[BEEF-vdW] wurtzite BeO (P63mc): formation enthalpy = -2.7 eV per atom [lab value: formation enthalpy -610.9 kJ/mol (hexagonal, 293 K)]
[HSE06+D3] tetragonal scheelite BiVO4 (I41/a): formation enthalpy = -1.9 eV per atom
[SCAN] HoAu3 (No. 59): formation enthalpy = -0.9 eV per atom
[r2SCAN+D3] Tl3TaS4 (No. 217): formation enthalpy = -0.8 eV per atom
[GGA-PBEsol] AuI (No. 138): formation enthalpy = 0.0 eV per atom [lab value: formation enthalpy 0.2 kcal/mol (298 K)]
[r2SCAN, corrected for spin-orbit coupling] rhombohedral Bi2Te3 (R-3m): formation enthalpy = -0.2 eV per atom [lab value: formation enthalpy -77.4 kJ/mol (298 K)]
[r2SCANh] BiMnO3 (No. 15): formation enthalpy = -1.6 eV per atom
[HSE06, corrected for spin-orbit coupling] Th2Se5 (No. 60): formation enthalpy = -1.7 eV per atom
[AM05] α-MnAs: formation enthalpy = -0.2 eV per atom [lab value: formation enthalpy -59 kJ/mol (single crystal, 298.15 K)]
[r²SCAN] beta-RuP4 (No. 2): formation enthalpy = -0.5 eV per atom
[LDA] orthorhombic Cs2SO4: formation enthalpy = -2.2 eV per atom [lab value: formation enthalpy -2.1024 eV/atom (298 K)]
[PBE0] GdFe3(BO3)4 (R32): formation enthalpy = -2.4 eV per atom
[rev-vdW-DF2] rocksalt SrO (No. 225): formation enthalpy = -2.9 eV per atom [lab value: formation enthalpy -141.1 kcal/mol (NaCl type)]
[HSE] Nd3Te4 (No. 220): formation enthalpy = -1.7 eV per atom
[rVV10] Na2O (No. 225): formation enthalpy = -1.4 eV per atom [lab value: formation enthalpy -99 kcal/mol, or -1.43 eV/atom (298 K)]
[LDA] YAB (YAl3(BO3)4) (R32): formation enthalpy = -3.2 eV per atom
[r2SCAN-L] pyrite-type OsS2: formation enthalpy = -0.4 eV per atom [lab value: formation enthalpy -146.4 kJ/mol (298 K)]
[r2SCAN+rVV10] BaLa2ZnO5 (No. 140): formation enthalpy = -3.1 eV per atom
[GGA-PBE] rocksalt EuTe: formation enthalpy = -1.7 eV per atom [lab value: formation enthalpy -389.9 kJ/mol (rock-salt, 298 K)]
[r2SCAN+D3] spinel ZnGa2O4 (Fd-3m): formation enthalpy = -2.0 eV per atom
[vdW-DF3-opt2] K2S (Fm-3m): formation enthalpy = -1.2 eV per atom [lab value: formation enthalpy -365 kJ/mol (298 K)]
[optB88-vdW] Sc5Ga3 (No. 193): formation enthalpy = -0.5 eV per atom [lab value: formation enthalpy -475 kJ/mol (give or take 0.021, by high-temperature direct synthesis calorimetry)]
[vdW-DF3-opt2] rock-salt TaC (Fm-3m): formation enthalpy = -0.7 eV per atom [lab value: formation enthalpy -34 kcal/mol (298 K)]
[r2SCANh] K3Mo10O30 (C2/m): formation enthalpy = -2.1 eV per atom
[vdW-DF2] RbCaF3 (No. 221): formation enthalpy = -3.8 eV per atom
[vdW-DF2] rocksalt SrS (No. 225): formation enthalpy = -2.4 eV per atom [lab value: formation enthalpy -452.6 kJ/mol, or -2.345 eV/atom (298 K)]
[vdW-DF3-opt2] Cu3Au-type Pd3Pb: formation enthalpy = -0.3 eV per atom [lab value: formation enthalpy -118 kJ/mol (give or take 0.032, by direct synthesis calorimetry)]
[OFR2] cotunnite-type SrH2 (Pnma): formation enthalpy = -0.6 eV per atom [lab value: formation enthalpy -177.5 kJ/mol, or -0.6132 eV/atom (slightly distorted hcp, 298 K)]
[vdW-DF3-opt2] α-MoSi2 (No. 139): formation enthalpy = -0.5 eV per atom [lab value: formation enthalpy -132 kJ/mol (298 K, Knudsen effusion)]
[B3LYP] alpha-As2Te3 (No. 12) (remark: it relaxed far from the starting structure): formation enthalpy = 0.1 eV per atom [lab value: formation enthalpy -9 kcal/mol (298 K)]
[LDA] HoB2 (No. 191): formation enthalpy = -0.7 eV per atom
[revPBE+D3] CsDyZnTe3 (Cmcm): formation enthalpy = -1.0 eV per atom